AlB2-type ZrB2 by LDA => average DOS within approximately ±0.2 eV of the Fermi level 0.102 states/eV per atom
SnGeSe2, sheet by PW91 (remark: doubtful) => EA 3.77 eV
tetragonal ZnSnAs2 (space group #115) by LDA => atomic volume 24.2 A^3/atom [lab value: ZnSnAs2 (I-42d): volume 25.04 Å³/atom (diffraction)]
hexagonal PbCdSe2 (space group #187) by r2SCAN+rVV10 (remark: doubtful: it includes the strain energy of another functional's geometry) => E_f -0.37 eV atom⁻¹